Calculated properties

crystal; symmetry; system; theory; remark; result; measured
ZrGeO4; I41/a, tetragonal; -; LDA; -; volume 10.1 Å³ per atom; volume = 10.41 Å³/atom (diffraction)
olivine-type BeAl2O4; -; -; LAK; -; formation energy -3.19 eV per atom; formation enthalpy = -2298.5 kJ/mol, or -3.4032 eV/atom (chrysoberyl, 298 K)
MgFe2O4; Imma, orthorhombic; -; revPBE; in the model cell's axes, which needn't be the real crystal's; "elastic constant C11 242 GPa; elastic constant C12 84.3 GPa; elastic constant C13 106 GPa; elastic constant C33 224 GPa; elastic constant C44 86.0 GPa; elastic constant C66 51.7 GPa"; -
L12 YPd3; Pm-3m; -; vdW-DF3-opt2; -; net magnetic moment 0.00 μB per atom; -
fluorite-type SrCl2; Fm-3m, cubic; -; r2SCAN0; -; formation energy -2.90 eV per atom; formation enthalpy = -828.9 kJ/mol (cubic, 298 K)
spinel MnFe2O4; Fd-3m, cubic; -; r2SCAN; -; volume 10.8 Å³ per atom; volume = 10.96 Å³/atom (diffraction)
zinc-blende GaAs; F-43m, cubic; -; revPBE+D3; -; volume 22.5 Å³ per atom; volume = 22.59 Å³/atom (diffraction)
L10 FePt; P4/mmm; -; PET-OMATPES (a learned potential that was trained on r2SCAN), at its own relaxed structure and not DFT's; -; volume 13.9 Å³ per atom; volume = 13.80 Å³/atom (diffraction)
orthorhombic SiSe2; Ibam; -; B3LYP; it relaxed far from the starting structure; formation energy -0.53 eV per atom; formation enthalpy = -180 kJ/mol (298 K, thermochemical tables)
gamma-CsPbI3; -; -; r2SCAN+rVV10; -; "lattice constant a 9.057 Å; lattice constant b 12.462 Å; lattice constant c 8.275 Å"; a = 10.434, b = 4.79, c = 17.761 Å (293 K, diffraction, on the paper's own axes)
α-GaTe; -; -; BLYP; it relaxed far from the starting structure; volume 58.0 Å³ per atom; volume = 29.94 Å³/atom (diffraction)
CsCl-type TiNi; -; -; OFR2; -; "elastic constant C33 204 GPa; elastic constant C44 49.7 GPa; elastic constant C66 49.7 GPa"; C44 = 40 GPa (B2)
TiAu2; I4/mmm, tetragonal; -; r2SCAN+rVV10; -; spin moment of Ti 0.61 μB; -
KH3Se2O6; Pbcn, orthorhombic; based on the r²SCAN-rVV10 crystal structure; G0W0@r2SCAN; -; calculated band gap 7.63 eV; optical gap = 4.9 eV (single crystal, 298 K, approximate value, optical absorption edge)
chalcopyrite CdGeAs2; -; -; optB88-vdW; -; formation energy -0.08 eV per atom; formation enthalpy = -64.8 kJ/mol
CsIO3; R3m, rhombohedral; -; r2SCAN; -; calculated least direct gap 3.51 eV; band gap = 4.2 eV (powder)
brownmillerite Sr2Co2O5; Ima2, orthorhombic; -; optB88-vdW; -; "spin moment of Co 2.45 μB; spin moment of O 0.35 μB"; ordered moment = 3.12 μB (for Co, give or take 0.13, the larger of two, on the octahedral site, at 10 K, by neutron diffraction, on a powder)
Ba3Zr2S7; P42/mnm; -; HSE06+D3; -; volume 25.6 Å³ per atom; volume = 26.32 Å³/atom (153 K, diffraction)
Sr2SnS3F2; Pnma, orthorhombic; -; r2SCAN; -; cohesive energy 4.61 eV per atom; -
Ba2GaSe4; P21/c; -; r2SCANh; -; calculated band gap 1.97 eV; band gap = 1.63 eV (UV/vis/NIR diffuse reflectance)
Heusler Ru2TiSn; Fm-3m, cubic; -; r2SCAN+rVV10; -; lattice constant a 6.234 Å; -
CrSb2; Pnnm, orthorhombic; -; HSEsol; -; Debye temperature 297 K; Debye temperature = 291.1 K (single crystal, calorimetric, T^3 fit of low-temperature heat capacity)
γ-Ni; -; -; optB88-vdW; -; bulk modulus 202 GPa; bulk modulus = 180 GPa (fcc)
Cs2Ba3(P2O7)2; P212121, orthorhombic; -; r2SCAN+D3; -; calculated band gap 5.62 eV; -
magnetite (Fe3O4); Fd-3m, cubic; -; revPBE+D3; "D3 may have made this false; without LO-TO splitting"; highest zone-center phonon frequency 619 cm⁻¹; highest zone-centre phonon = 670 cm⁻¹ (cubic spinel (above Verwey transition), single crystal, 150 K, polarized Raman scattering)
fluorite ZrO2; -; -; rev-vdW-DF2; -; volume 11.0 Å³ per atom; volume = 11.34 Å³/atom (diffraction)
chalcopyrite AgAlSe2; -; r2SCAN-optimized structure; PBE0; -; calculated least direct gap 2.95 eV; band gap = 2.55 eV
Ni3TeO6; R3, rhombohedral; -; AM05; -; "lattice constant a 5.066 Å; lattice constant c 13.782 Å"; a = 5.103, c = 13.755 Å (diffraction)
CrB-type ZrPt; -; -; RPBE; -; volume 19.7 Å³ per atom; ZrPt (Pm-3m): volume = 18.13 Å³/atom (diffraction)
dolomite CaMg(CO3)2; R-3, rhombohedral; -; MACE-MPA-0 (a learned potential that was trained on PBE), at its own relaxed structure and not DFT's; -; volume 11.0 Å³ per atom; volume = 10.72 Å³/atom (diffraction)
AlN; F-43m, cubic; -; HSE06+D3; -; "highest phonon at Γ with LO-TO splitting 939 cm⁻¹; LO phonon at Γ 939 cm⁻¹"; zone-centre LO phonon = 902 cm⁻¹ (zincblende)
KFeO2; Pbca, orthorhombic; -; PBEsol; -; "lattice constant a 5.540 Å; lattice constant b 11.098 Å; lattice constant c 15.767 Å"; a = 5.6, b = 11.26, c = 15.941 Å (320 K, neutron powder diffraction, on the paper's own axes)